{"compound": "monoclinic BaAl₄Se₇ (barium aluminum selenide)", "space_group": "No. 7", "method": "AM05", "formation energy per atom [eV/atom]": -1.05}
{"compound": "Y2C electride", "space_group": "R-3m", "method": "PET-OMat (a learned potential that was trained on PBE), at its own relaxed structure and not DFT's", "formation energy per atom [eV/atom]": -0.31}
{"compound": "tetragonal thallium indium selenide", "space_group": "No. 140", "method": "r2SCAN+rVV10", "formation energy per atom [eV/atom]": -0.67}
{"compound": "tetragonal EuPd₂Si₂ (europium palladium silicide)", "space_group": "No. 139", "method": "LAK", "formation energy per atom [eV/atom]": -0.67}
{"compound": "orthorhombic intermetallic La₃Ni", "space_group": "No. 62", "method": "r2SCAN0", "formation energy per atom [eV/atom]": -0.16, "measured": "formation enthalpy = -52.1 kJ/mol"}
{"compound": "spinel tritin tetranitride", "space_group": "No. 227", "method": "HSE06, corrected for spin-orbit coupling", "formation energy per atom [eV/atom]": 0.24}
{"compound": "tetragonal terbium tetraboride", "space_group": "No. 127", "method": "HSEsol", "formation energy per atom [eV/atom]": -0.67}
{"compound": "hexagonal rhenium tetraboride", "space_group": "No. 194", "method": "revPBE+D3", "formation energy per atom [eV/atom]": -0.26}
{"compound": "orthorhombic MgTe₂O₅", "space_group": "No. 60", "method": "r2SCAN+D3", "formation energy per atom [eV/atom]": -1.64}
{"compound": "perovskite KNiF3", "space_group": "Pm-3m", "method": "HSEsol", "formation energy per atom [eV/atom]": -2.69}
{"compound": "antifluorite dipotassium telluride", "method": "PBE", "formation energy per atom [eV/atom]": -1.04}
{"compound": "tetragonal Cd₁₂Ge₁₇B₈O₅₈", "space_group": "No. 81", "method": "revPBE+D3", "formation energy per atom [eV/atom]": -1.65}
{"compound": "orthorhombic Ag₂VI₃O₁₁", "space_group": "No. 61", "method": "PBE+U", "formation energy per atom [eV/atom]": -0.93}
{"compound": "trigonal magnesium dibromide", "space_group": "No. 164", "method": "r²SCAN", "formation energy per atom [eV/atom]": -1.72, "measured": "formation enthalpy = -123.7 kcal/mol (CdI2 type, 298 K)"}
{"compound": "B1 lithium chloride", "method": "HSE06", "formation energy per atom [eV/atom]": -1.94, "measured": "formation enthalpy = -408.3 kJ/mol, or -2.116 eV per atom (at 298 K)"}
{"compound": "argyrodite Ag₈GeS₆", "method": "optB86b-vdW", "remark": "it relaxed far from the starting structure", "formation energy per atom [eV/atom]": -0.15, "measured": "formation enthalpy = -288 kJ/mol (at 298 K, by electromotive force measurements)"}